DFT-r2SCAN run on Cd₅S₄Se (Cm), +2% biaxial strain parallel to (010) finished: a-axis length = 14.20 angstrom, cell parameter along the b axis = 4.114 angstrom, c-axis length = 10.48 angstrom, volumetric mass density = 4.797 g/cm³, average nearest-neighbor distance = 2.575 angstrom, smallest first-neighbour distance of selenium = 2.653 angstrom
DFT-r2SCAN run on anti-Ruddlesden-Popper Ba₄Sb₂O, under uniaxial strain of -3% in the [110] direction finished: a-axis length = 5.217 angstrom, c-axis length = 18.51 angstrom, volumetric mass density = 5.336 g/cm³, average nearest-neighbor distance = 3.033 angstrom, smallest first-neighbour distance of oxygen = 2.608 angstrom, maximum first-shell bond length around oxygen = 2.608 angstrom [experiment: unstrained Ba4Sb2O (I4/mmm): a = 5.116, c = 17.946 Å (diffraction)]
DFT-PBEsol run on K₂Ag₂SeTe (P4mm), under uniaxial strain of +2.4% in the [001] direction finished: a-axis length = 4.555 angstrom, c-axis length = 7.956 angstrom, volumetric mass density = 5.036 g/cm³, average nearest-neighbor distance = 3.000 angstrom, smallest first-neighbour distance of silver = 2.800 angstrom, maximum first-shell bond length around silver = 2.855 angstrom
DFT-PBE run on Ta₃Nb₃Pb₂ (R32), +1.2% biaxial strain parallel to (0001) finished: a-axis length = 7.781 angstrom, c-axis length = 8.947 angstrom, volumetric mass density = 13.13 g/cm³, average nearest-neighbor distance = 2.778 angstrom, smallest first-neighbour distance of lead = 3.008 angstrom, maximum first-shell bond length around lead = 3.028 angstrom
DFT-r2SCAN run on V₄CN₃ (P3m1), under an applied pressure of 1.5 GPa finished: a-axis length = 3.030 angstrom, c-axis length = 10.80 angstrom, volumetric mass density = 4.984 g/cm³, average nearest-neighbor distance = 1.880 angstrom, smallest first-neighbour distance of carbon = 1.902 angstrom, maximum first-shell bond length around carbon = 1.928 angstrom
DFT-r2SCAN run on double perovskite Ba₂CaMoO₆ finished: a-axis length = 8.403 angstrom, volumetric mass density = 5.673 g/cm³, average nearest-neighbor distance = 2.169 angstrom [experiment: a = 8.376 Å]
DFT-PBEsol run on chalcopyrite copper indium selenide, -0.5% biaxial strain parallel to (001) finished: a-axis length = 5.738 angstrom, c-axis length = 11.69 angstrom, volumetric mass density = 5.805 g/cm³, average nearest-neighbor distance = 2.449 angstrom, smallest first-neighbour distance of copper = 2.393 angstrom, maximum first-shell bond length around copper = 2.393 angstrom [experiment: unstrained CuInSe2 (chalcopyrite, I-42d): a = 5.782 Å, density 5.77 g/cm³]
DFT-PBE run on KRbMn₂F₆ (Fm3̄m) finished: a-axis length = 8.550 angstrom, volumetric mass density = 3.703 g/cm³, average nearest-neighbor distance = 2.315 angstrom, smallest first-neighbour distance of fluorine = 2.137 angstrom, maximum first-shell bond length around fluorine = 2.137 angstrom